Q: What does HSE12 give for CdHgSeTe in R3m (+3% biaxial strain in the (0001) plane)?
A: The volume is 33.2 Å^3/atom.

Task: estimate the r2SCAN meta-GGA result for Ga2ZrGe in P4/mmm, #123.
Answer: enthalpy of formation -0.36 eV atom⁻¹

Q: What does r2SCAN+rVV10 give for PdPtSe4 in P21/c, #14 (+3% biaxial strain parallel to (001))?
A: The strain energy is 20.12 meV/atom and the average in-plane normal stress (+ tensile, − compressive) is 4.636 GPa.

Task: estimate the r2SCAN meta-GGA result for AlPtTi in P63/mmc, #194.
Answer: a-axis lattice constant 4.407 Å, unit cell dimension c 5.441 Å, ρ 9.796 g/cm^3, mean nearest-neighbour distance 2.603 Å, minimum first-shell distance around Al 2.544 Å and longest center-to-vertex distance in the Al coordination polyhedron 2.885 Å
In the lab, it shows a = 4.393, c = 5.484 Å (single crystal, single-crystal X-ray diffraction).

Task: estimate the MS-PBEl result for MnTa5 in P4/mmm, #123.
Answer: near-Fermi-level density of states (DOS, window half-width ≈ 0.2 eV) 0.858 states/eV per atom

Task: estimate the DFT (PBEsol) result for titanium in Ibam, #72.
Answer: volume 16.7 Å^3/atom
Measurements on Ti (P63/mmc) find a volume of 17.64 Å³/atom (diffraction).

Q: What does DFT (PBEsol) give for ordered Ni2Sn0.5Si0.5O4 in F-43m, #216 (at 8 GPa)?
A: The magnetization M is 0.57 μ_B/atom.

Task: estimate the rSCAN result for SrKP in F-43m, #216.
Answer: me* 0.24 m_e

Task: estimate the HSE06 hybrid DFT result for Sc3Sn in P63/mmc.
Answer: calculated energy gap 0.00 eV

Task: estimate the PET-MAD-S 1.6 (machine-learned potential) result for InV3C2 in P63/mmc, #194.
Answer: volume 11.8 Å^3/atom

Q: What does GW (G0W0 from HSE06) give for NbRbS2 in P-6m2, #187?
A: The calculated minimum direct energy gap is 1.731 eV.

Task: estimate the HSE06 hybrid DFT result for Cd7S4Te2Se in Imm2, #44.
Answer: calculated energy gap 1.36 eV

Q: What does r2SCAN+D3(BJ) give for ilmenite-type NaNbO3 in R-3 (remark: without LO-TO splitting)?
A: The top zone-centre optical mode is 799 cm-1.

Task: estimate the MACE-MPA-0 (machine-learned potential) result for Ga2LuY3B2 in Cm, #8.
Answer: Voigt–Reuss–Hill shear modulus 41.83 GPa, isotropic Young's modulus in the Voigt–Reuss–Hill (VRH) scheme 103.7 GPa, highest zone-center phonon frequency of the computed cell 366.2 cm-1, Voigt-Reuss-Hill Poisson ratio ν_VRH 0.240, polycrystalline longitudinal sound velocity 4.432 km s⁻¹ and transverse elastic wave velocity in the polycrystal 2.592 km s⁻¹

Q: What does HSE06 hybrid DFT give for Cd5ZnMgTe7 in Cm, #8 (at 3 GPa)?
A: The longest center-to-vertex distance in the Cd coordination polyhedron is 2.785 Å and the volumetric strain is -6.278 %.

Q: What does r2SCAN meta-GGA give for AuSr2Ge in Amm2, #38?
A: The ρ is 6.223 g/cm^3, the mean nearest-neighbour distance is 2.924 Å, the a-axis lattice constant is 4.611 Å, the b is 4.735 Å, the unit cell dimension c is 10.87 Å and the mean Au-site bond distance (CN = 2) is 2.631 Å.